DFT results

We ran r²SCAN+rVV10 shifted to the HSE06 gap on orthorhombic BaTmAgSe3 [Cmcm, #63] and found that its long-wavelength index of refraction is 2.56, its high-frequency dielectric constant is 6.58, its index of refraction at 589 nm is 2.76, its optical birefringence (λ → ∞) is 0.053, its birefringence at 589 nm is 0.085 and its energy at which direct absorption first reaches 1 per micrometre is 2.50 eV. When trigonal CaUTaO6 [P-31c, #163] is calculated with r²SCAN+U shifted to the HSE06 gap, the long-wavelength index of refraction is 2.00, the high-frequency dielectric constant is 4.01, the index of refraction at 589 nm is 2.05, the optical birefringence (λ → ∞) is 0.211, the birefringence at 589 nm is 0.231 and the Abbe number (νd) is 32. We ran r²SCAN+rVV10 shifted to the HSE06 gap on triclinic C10H10ClNO3 [P-1, #2] and found that its long-wavelength index of refraction is 1.84, its high-frequency dielectric constant is 3.37, its index of refraction at 589 nm is 1.92, its optical birefringence (λ → ∞) is 0.517, its birefringence at 589 nm is 0.621 and its Abbe number (νd) is 12. We ran r²SCAN+rVV10 shifted to the HSE06 gap on Rb2GdYSe4 [P-3m1] and found that its long-wavelength index of refraction is 2.27, its high-frequency dielectric constant is 5.15, its index of refraction at 589 nm is 2.42, its optical birefringence (λ → ∞) is 0.102, its birefringence at 589 nm is 0.143 and its Abbe number (νd) is 11. We ran r²SCAN shifted to the HSE06 gap on triclinic CsAgBiF6 [P1, #1] and found that its long-wavelength index of refraction is 1.65, its high-frequency dielectric constant is 2.73, its index of refraction at 589 nm is 1.69, its optical birefringence (λ → ∞) is 0.127, its birefringence at 589 nm is 0.161 and its Abbe number (νd) is 17. When tetragonal Tl2ReCl5F [I4mm, #107] is calculated with r²SCAN+rVV10 shifted to the HSE06 gap, the long-wavelength index of refraction is 2.03, the high-frequency dielectric constant is 4.12, the index of refraction at 589 nm is 2.10, the optical birefringence (λ → ∞) is 0.044, the birefringence at 589 nm is 0.058 and the Abbe number (νd) is 18. We ran r²SCAN+rVV10 shifted to the HSE06 gap on InSbS [Cm] and found that its long-wavelength index of refraction is 3.22, its high-frequency dielectric constant is 10.4, its index of refraction at 589 nm is 3.97, its optical birefringence (λ → ∞) is 0.282, its birefringence at 589 nm is 0.629 and its energy at which direct absorption first reaches 1 per micrometre is 1.65 eV. We ran r²SCAN shifted to the HSE06 gap on Cs3PaF8 [I4/mmm] and found that its long-wavelength index of refraction is 1.51, its high-frequency dielectric constant is 2.27, its index of refraction at 589 nm is 1.52, its optical birefringence (λ → ∞) is 0.001, its birefringence at 589 nm is 0.001 and its Abbe number (νd) is 65. We ran r²SCAN shifted to the HSE06 gap on orthorhombic BaO2 [Cmce, #64] and found that its long-wavelength index of refraction is 1.81, its high-frequency dielectric constant is 3.27, its index of refraction at 589 nm is 1.84, its optical birefringence (λ → ∞) is 0.120, its birefringence at 589 nm is 0.126 and its Abbe number (νd) is 39. In experiments on BaO2 (I4/mmm), the refractive index is 1.775 (at 589 nm, middle principal value). When monoclinic Na3Sc2PuTe6 [C2/m, #12] is calculated with r²SCAN+rVV10 shifted to the HSE06 gap, the long-wavelength index of refraction is 2.72, the high-frequency dielectric constant is 7.41, the index of refraction at 589 nm is 3.26, the optical birefringence (λ → ∞) is 0.288, the birefringence at 589 nm is 0.666 and the energy at which direct absorption first reaches 1 per micrometre is 1.81 eV. When orthorhombic ordered Ga0.5Al0.5Cl2 [Pnna, #52] is calculated with r²SCAN+rVV10 shifted to the HSE06 gap, the long-wavelength index of refraction is 1.83, the high-frequency dielectric constant is 3.36, the index of refraction at 589 nm is 1.88, the optical birefringence (λ → ∞) is 0.028, the birefringence at 589 nm is 0.030 and the Abbe number (νd) is 27. We ran r²SCAN+rVV10 shifted to the HSE06 gap on trigonal La2NiSiI2 [P3m1, #156] and found that its long-wavelength index of refraction is 3.51, its high-frequency dielectric constant is 12.3, its index of refraction at 589 nm is 3.42, its optical birefringence (λ → ∞) is 0.642, its birefringence at 589 nm is 0.225 and its energy at which direct absorption first reaches 1 per micrometre is 0.84 eV. We ran r²SCAN shifted to the HSE06 gap on La2ZnPtO6 [C2/m] and found that its long-wavelength index of refraction is 2.30, its high-frequency dielectric constant is 5.29, its index of refraction at 589 nm is 2.38, its optical birefringence (λ → ∞) is 0.067, its birefringence at 589 nm is 0.076 and its Abbe number (νd) is 22. We ran r²SCAN shifted to the HSE06 gap on Nd2MoN4 [Fddd] and found that its long-wavelength index of refraction is 2.64, its high-frequency dielectric constant is 6.96, its index of refraction at 589 nm is 2.85, its optical birefringence (λ → ∞) is 0.165, its birefringence at 589 nm is 0.198 and its energy at which direct absorption first reaches 1 per micrometre is 2.41 eV. When orthorhombic ZnBeS2 [Pna21, #33] is calculated with r²SCAN shifted to the HSE06 gap, the long-wavelength index of refraction is 2.26, the high-frequency dielectric constant is 5.10, the index of refraction at 589 nm is 2.33, the optical birefringence (λ → ∞) is 0.028, the birefringence at 589 nm is 0.032 and the Abbe number (νd) is 27. When NaTlMoCl6 [P-31c] is calculated with r²SCAN+U+rVV10 shifted to the HSE06 gap, the long-wavelength index of refraction is 1.94, the high-frequency dielectric constant is 3.78, the index of refraction at 589 nm is 2.02, the optical birefringence (λ → ∞) is 0.002, the birefringence at 589 nm is 0.088 and the energy at which direct absorption first reaches 1 per micrometre is 1.64 eV. When monoclinic EuCm3(PO4)4 [Cm, #8] is calculated with r²SCAN shifted to the HSE06 gap, the long-wavelength index of refraction is 1.79, the high-frequency dielectric constant is 3.20, the index of refraction at 589 nm is 1.84, the optical birefringence (λ → ∞) is 0.091, the birefringence at 589 nm is 0.108 and the Abbe number (νd) is 12. When monoclinic NaCO2Cl [C2/m, #12] is calculated with r²SCAN shifted to the HSE06 gap, the long-wavelength index of refraction is 1.52, the high-frequency dielectric constant is 2.30, the index of refraction at 589 nm is 1.53, the optical birefringence (λ → ∞) is 0.223, the birefringence at 589 nm is 0.231 and the Abbe number (νd) is 52. When KScGe2Br8 [P-1] is calculated with r²SCAN+rVV10 shifted to the HSE06 gap, the long-wavelength index of refraction is 2.06, the high-frequency dielectric constant is 4.24, the index of refraction at 589 nm is 2.15, the optical birefringence (λ → ∞) is 0.137, the birefringence at 589 nm is 0.184 and the Abbe number (νd) is 15. When trigonal NiZrBr6 [P-31m, #162] is calculated with r²SCAN+U+rVV10 shifted to the HSE06 gap, the long-wavelength index of refraction is 2.06, the high-frequency dielectric constant is 4.25, the index of refraction at 589 nm is 2.15, the optical birefringence (λ → ∞) is 0.127, the birefringence at 589 nm is 0.153 and the Abbe number (νd) is 16. When PbGe2Br6 [C2/m] is calculated with r²SCAN+rVV10 shifted to the HSE06 gap, the long-wavelength index of refraction is 2.33, the high-frequency dielectric constant is 5.44, the index of refraction at 589 nm is 2.47, the optical birefringence (λ → ∞) is 0.085, the birefringence at 589 nm is 0.102 and the Abbe number (νd) is 13. We ran r²SCAN shifted to the HSE06 gap on rhombohedral RbPb2PuO6 [R3, #146] and found that its long-wavelength index of refraction is 2.33, its high-frequency dielectric constant is 5.41, its index of refraction at 589 nm is 2.57, its optical birefringence (λ → ∞) is 0.162, its birefringence at 589 nm is 0.271 and its energy at which direct absorption first reaches 1 per micrometre is 2.51 eV. When hexagonal Na3Sr3AlAs4 [P63mc, #186] is calculated with r²SCAN+rVV10 shifted to the HSE06 gap, the long-wavelength index of refraction is 2.67, the high-frequency dielectric constant is 7.15, the index of refraction at 589 nm is 3.05, the optical birefringence (λ → ∞) is 0.022, the birefringence at 589 nm is 0.005 and the energy at which direct absorption first reaches 1 per micrometre is 1.67 eV. We ran r²SCAN+rVV10 shifted to the HSE06 gap on cubic Tl2SnCl6 [Fm-3m, #225] and found that its long-wavelength index of refraction is 1.97, its high-frequency dielectric constant is 3.88, its index of refraction at 589 nm is 2.02, its Abbe number (νd) is 28, its energy at which direct absorption first reaches 1 per micrometre is 4.37 eV and its computed absorption edge offset above Eg is 0.90 eV. Experimentally, Tl2SnCl6 (Fm-3m) has a refractive index of 1.886 (powder, at 589 nm, grain immersion in white light). When monoclinic Cs2RbCrO4 [C2, #5] is calculated with r²SCAN+U shifted to the HSE06 gap, the long-wavelength index of refraction is 1.73, the high-frequency dielectric constant is 3.01, the index of refraction at 589 nm is 1.78, the optical birefringence (λ → ∞) is 0.018, the birefringence at 589 nm is 0.021 and the energy at which direct absorption first reaches 1 per micrometre is 2.51 eV. When NaMg2V3O10 [P-1] is calculated with r²SCAN shifted to the HSE06 gap, the long-wavelength index of refraction is 1.96, the high-frequency dielectric constant is 3.84, the index of refraction at 589 nm is 2.01, the optical birefringence (λ → ∞) is 0.126, the birefringence at 589 nm is 0.135 and the Abbe number (νd) is 24. We ran r²SCAN shifted to the HSE06 gap on AlCr5S8 [F-43m] and found that its long-wavelength index of refraction is 3.23, its high-frequency dielectric constant is 10.4, its index of refraction at 589 nm is 3.22, its energy at which direct absorption first reaches 1 per micrometre is 1.48 eV, its computed absorption edge offset above Eg is 0.34 eV and its energy at which direct absorption first reaches 10 per micrometre is 1.56 eV. We ran r²SCAN+rVV10 shifted to the HSE06 gap on hexagonal Cs4Na2BiAs [P-6m2, #187] and found that its long-wavelength index of refraction is 2.74, its high-frequency dielectric constant is 7.49, its index of refraction at 589 nm is 3.03, its optical birefringence (λ → ∞) is 0.123, its birefringence at 589 nm is 0.346 and its energy at which direct absorption first reaches 1 per micrometre is 1.07 eV. We ran r²SCAN shifted to the HSE06 gap on cubic Ca3YAs3 [P213, #198] and found that its long-wavelength index of refraction is 3.11, its high-frequency dielectric constant is 9.70, its index of refraction at 589 nm is 3.96, its energy at which direct absorption first reaches 1 per micrometre is 1.73 eV, its computed absorption edge offset above Eg is 0.07 eV and its energy at which direct absorption first reaches 10 per micrometre is 2.17 eV. We ran r²SCAN shifted to the HSE06 gap on orthorhombic Ca3Sn2O7 [Cmc21, #36] and found that its long-wavelength index of refraction is 1.88, its high-frequency dielectric constant is 3.52, its index of refraction at 589 nm is 1.91, its optical birefringence (λ → ∞) is 0.006, its birefringence at 589 nm is 0.007 and its Abbe number (νd) is 38. We ran r²SCAN shifted to the HSE06 gap on tetragonal ordered Hf0.5Zr0.5O2 [I41/a, #88] and found that its long-wavelength index of refraction is 2.13, its high-frequency dielectric constant is 4.53, its index of refraction at 589 nm is 2.17, its optical birefringence (λ → ∞) is 0.095, its birefringence at 589 nm is 0.102 and its Abbe number (νd) is 45. When monoclinic K3Mg2SbO6 [C2/m, #12] is calculated with r²SCAN shifted to the HSE06 gap, the long-wavelength index of refraction is 1.74, the high-frequency dielectric constant is 3.04, the index of refraction at 589 nm is 1.77, the optical birefringence (λ → ∞) is 0.023, the birefringence at 589 nm is 0.024 and the Abbe number (νd) is 47.